Crystal  Space group  System  Theory  Result  experiment
CoFeMn2  #44  -  HSE06  DOS near EF (about ±0.2 eV) 0.327 states/eV per atom; spin polarisation in the vicinity of the Fermi level -41.61 %; maximum local spin moment 3.618 μB  -
C5Si2Ta2Ti  #156  P3m1 order with 10% unlike pairs  PBEsol  formation energy 0.0 eV atom⁻¹  -
Br2CoCuI2  #1  -  r²SCAN  DOS near EF (about ±0.4 eV) 0.831 states/eV per atom; Voigt–Reuss–Hill shear modulus 4.48 GPa; Young's modulus E in the Hill approximation 11.43 GPa; maximum local spin moment 2.510 μB; VRH Poisson's ratio 0.277; polycrystalline longitudinal sound velocity 1.785 km s⁻¹  -
IrPb  #194  -  TM  V/N 21 Å^3/atom  volume = 19.21 Å³/atom (diffraction)